Simulation summary

Task: estimate the GGA-PBE result for CaMnSi2O6 in C2/c.
Answer: V/N 11.9 Å³/atom
Measurements on it find a volume of 11.65 Å³/atom (diffraction).

Task: estimate the r²SCAN result for orthorhombic KCN in Imm2, orthorhombic.
Answer: magnetic moment 0.00 μ_B/atom

Task: estimate the r²SCAN result for cubic BiPdCe in F$\bar{4}$3m, cubic.
Answer: V/N 26.9 Å³/atom

Q: What does r2SCAN+rVV10 give for triclinic MnCuOF$_2$ in P1, triclinic?
A: The V/N is 12.4 Å³/atom.

Q: What does r²SCAN give for orthorhombic Ir$_2$RhMn$_5$ in Cmmm, orthorhombic?
A: The formation energy is -0.41 eV atom⁻¹.

Task: estimate the r²SCAN result for monoclinic NpGeSi in Cc, monoclinic.
Answer: theoretical density 9.13 g/cm^3, decomposition energy ΔE$_d$ (compound minus competing phases) 67 meV atom⁻¹, cohesive energy 4.77 eV atom⁻¹ and electronic density of states at the Fermi level N(E$_F$) 0.54 per eV per atom

Q: What does r²SCAN give for LaRh3Zn2 in P6/mmm?
A: The V/N is 17.2 Å³/atom.

Task: estimate the GGA-PBE result for Ta3Nb2WSi2 in C2.
Answer: V/N 16.8 Å³/atom

Q: What does r2SCAN+U give for monoclinic V$_2$O$_3$ in C2/c, monoclinic?
A: The maximum local magnetic moment is 1.46 Bohr magnetons and the net magnetization is 0.00 T.
When V2O3 (C2/c) is measured, the ordered moment is 1.2 μB (monoclinic, for V, low-temperature insulating phase).

Q: What does DD-r2SCANH with spin-orbit coupling give for trigonal V$_2$TlCs$_3$O$_6$F$_2$ in P$\bar{3}$m1, trigonal?
A: The computed E$_{gap}$ is 5.96 eV.

Task: estimate the r²SCAN result for rhombohedral Ni$_{12}$SrB$_6$ in R$\bar{3}$m, rhombohedral.
Answer: magnetic moment 0.00 μ_B/atom

Q: What does r²SCAN give for cubic GaNi$_6$Ca$_{12}$ in Im$\bar{3}$, cubic?
A: The magnetic moment is 0.13 μ_B/atom.